First-principles data

When rhombohedral Mo₃NbHf₂ (R3̄m, No. 166) is calculated with LDA, the density of states within about 0.2 eV of the Fermi level is 0.595 states/eV per atom.
We ran GGA-PBEsol on MnP-type nickel monogermanide (applied [010]–[100] shear of +2.25%) and found that its density of states within about 0.2 eV of the Fermi level is 0.300 states/eV per atom, its energy relative to the unstrained cell is 2.492 meV/atom and its shear stress is 2.690 GPa.
When trigonal Ti₃S₂Se₄ (P3m1, No. 156) is calculated with mBEEF, the density of states within about 0.2 eV of the Fermi level is 0.186 states/eV per atom.
We ran r²SCAN on monoclinic ordered Hf₀.₅Zr₀.₂₅Ti₀.₂₅Si (Pm, No. 6) and found that its density of states within about 0.2 eV of the Fermi level is 0.242 states/eV per atom.
We ran AM05 on A15 Nb3Al (Pm-3n) (at 4.5 GPa) and found that its density of states within about 0.2 eV of the Fermi level is 1.460 states/eV per atom.
When monoclinic ordered CaAuGa₁.₅Al₀.₅ (Cm, No. 8) (uniaxially strained by +2.4% along [100]) is calculated with r²SCAN, the density of states within about 0.2 eV of the Fermi level is 0.277 states/eV per atom, the energy relative to the unstrained cell is 3.822 meV/atom and the uniaxial stress, positive in tension is 2.710 GPa.
When D03 triiron silicide is calculated with MN15-L, the density of states within about 0.2 eV of the Fermi level is 0.680 states/eV per atom, the mean Fermi velocity is 4.377 10⁵ m/s, the spin polarisation near the Fermi level is -54.00 % and the largest spin moment on one atom is 2.713 μB. In the lab, it shows an ordered moment of 1.35 μB (DO3 ordered, for Fe, polarized neutron diffraction).
When cubic NiPdScLi (F4̄3m, No. 216) is calculated with HSE, the density of states within about 0.2 eV of the Fermi level is 0.374 states/eV per atom and the mean Fermi velocity is 7.095 10⁵ m/s.